Calculated properties

formula	space group	system	functional	remark	polycrystalline transverse sound velocity [km s⁻¹]	θ_D from the mean sound velocity [K]	measured
In3Ga2AlAs6	C222	-	r2SCAN	-	2.632	296.0	-
AlNi	R3̄m, No. 166	started as C2/m	AM05	-	3.478	503.2	-
zinc-blende CuCl	F-43m	-	GFN1-xTB (tight binding)	-	1.794	219.5	transverse speed of sound = 1.456 km/s (zincblende, Hill average from single-crystal stiffnesses, ultrasonic pulse), Debye temperature = 240 K (sphalerite, 300 K)
CSi₉	I4̄, No. 82	-	PBEsol	-	5.372	681.3	-
ordered AlAs₀.₅Sb₀.₅	P3m1, No. 156	-	PBE+D4	-	2.898	324.2	-
Mn₂S₃Zn	C2/m, No. 12	C2/m order	PET-OMat-S (machine-learned potential)	not the ground state	2.918	374.0	-
SnGe9	Imm2	-	GFN1-xTB (tight binding)	-	2.477	281.9	-
Ag₂LiSn	Pm3̄m, No. 221	-	MACE-MPA-0 (machine-learned potential)	-	1.425	180.3	-
Ge₂Sc₂SeTe₄	Cm, No. 8	-	PBEsol	-	2.264	249.1	-
Mg3ZnO4	Cmmm	-	optB88-vdW	-	4.981	767.6	-
cubic PbTiO3	Pm-3m	started as Pm-3m	PBE	-	3.362	480.2	PbTiO3 (P4mm): Debye temperature = 337 K (polycrystal, calorimetric, specific heat)
Cd₄S₂SeTe	P1, No. 1	-	Stillinger-Weber (force field)	-	2.400	262.6	-